Simulation summary

According to derived from the RPA on formation and cohesion (on PBEsol's orbitals), monoclinic Be2N3Nb (No. 9) has a formation energy per nitrogen atom in the random phase approximation of -1.94 eV.
According to r²SCAN+rVV10, tetragonal Li2Mn2OSe2 (No. 139) has a maximum altermagnetic spin splitting of 1.37 eV, a mean altermagnetic band splitting of 0.551 eV and an energy by which the lowest altermagnetic ordering is favored over its best non-AM competitor of 0.8 meV per magnetic atom.
At the r²SCAN+U level, monoclinic AgF6FeNa (No. 5) shows a cell volume per atom of 13.9 Å3/atom.
According to DD-RSH-CAM with spin-orbit coupling, KYSiS4 (P21) has a theoretical DD-RSH-CAM minimum direct gap minus fundamental gap of 0.06 eV.
At the r²SCAN+rVV10 level, V4S9I4 (P4/nmm) shows an enthalpy of formation of -0.77 eV per atom.
According to DFT-PBE, hexagonal B3C3Li2 (No. 193) has a mass per unit volume of 1.99 g/cm³, an energy relative to competing phases of 122 meV atom⁻¹, a cohesive energy (E_coh) of 5.88 eV per atom and an electronic DOS g(EF) of 0.22 per eV per atom.
At the r²SCAN+rVV10 level, cubic Cl6InRb2Sc (No. 225) shows a mass per unit volume of 2.84 g/cm³, an energy relative to competing phases of 72 meV atom⁻¹ and a cohesive energy (E_coh) of 3.76 eV per atom.
According to r²SCAN+rVV10, tetragonal thallium cadmium chloride (No. 123) has a mass per unit volume of 5.44 g/cm³ and a cohesive energy (E_coh) of 2.85 eV per atom. Experiment gives TlCdCl3 (phase not stated) a density of 5.31 g/cm³.
According to DFT-PBE, monoclinic Cr5CsS8 (No. 12) has a magnetization M of 0.00 Bohr magnetons per atom.
According to DFT-PBE, Sr3SiO4I2 (C2/c) has a cell volume per atom of 23.4 Å3/atom.
According to r²SCAN+rVV10, RbCuHfTe3 (Cmcm) has a magnetization M of 0.00 Bohr magnetons per atom.
According to DFT-r2SCAN, CsV4Sb12 (Im-3) (no spin) has a mass per unit volume of 6.72 g/cm³, a cohesive energy (E_coh) of 2.86 eV per atom and an electronic DOS g(EF) of 1.392 per eV per atom.
According to DFT-r2SCAN, triclinic Cu2MgO8P2 (No. 1) has a maximum local magnetic moment of 0.72 Bohr magnetons, a saturation magnetisation μ_0M_s of 0.00 T and an energy by which FM order is favored over the best competing order of -7 meV per magnetic atom.
According to a study of an altermagnet's splitting in HSE06 (with r²SCAN+rVV10's k-mesh correction), orthorhombic FO2Os (No. 19) has an average altermagnetic splitting ⟨ΔE⟩ from HSE06 of 0.016 eV.
At the DFT-r2SCAN level, hexagonal molybdenum mononitride (No. 187) shows a shear modulus of 186.8 GPa and a Young modulus of 480 GPa. As measured, MoN (P63mc) has a shear modulus of 190 GPa (ultrasonic sound velocities).
According to PBEsol+DMFT at 600 K with a fixed double counting, paramagnetic, orthorhombic MnMoSi (No. 38) (double counting: fixed, kelvin: 600) has a band gap of the paramagnetic state from DMFT of 0.0 eV, a DFT+DMFT mass enhancement factor of 2.1, a Sommerfeld coefficient γ per formula unit from DMFT of 18.8 mJ/(mol K²), a maximum persistent local magnetic moment along one axis in the paramagnetic state (DMFT) of 1.3 Bohr magnetons and a largest equal-time local moment along one axis in DMFT of 2.32 Bohr magnetons.
At the DFT-HSE06 level, orthorhombic Br4CsKTe (No. 47) shows a theoretical energy gap of 2.00 eV.
At the DFT-r2SCAN level, hexagonal BiSc3 (No. 194) shows a magnetization M of 0.00 Bohr magnetons per atom.
According to HSEsol, tetragonal BiCsMg (No. 129) has a theoretical Eg^dir of 1.20 eV, a mass per unit volume of 5.45 g/cm³ and an energy relative to competing phases of -142 meV atom⁻¹.
According to DFT-r2SCAN, hexagonal silver trifluoride (No. 182) has an enthalpy of formation of -1.15 eV per atom.
According to DFT-r2SCAN, TlAg3O3 (P2/c) has a cell volume per atom of 16.0 Å3/atom.
At the DFT-r2SCAN level, K2CoH7 (P3m1) shows a mass per unit volume of 2.03 g/cm³, an energy relative to competing phases of 31 meV atom⁻¹ and a cohesive energy (E_coh) of 2.47 eV per atom.
At the DFT-r2SCAN level, Ti2Rh (I4/mmm) shows an enthalpy of formation of -0.67 eV per atom.
At the DFT-r2SCAN level, tetragonal Cu4InMn2Sn (No. 123) shows an enthalpy of formation of -0.03 eV per atom.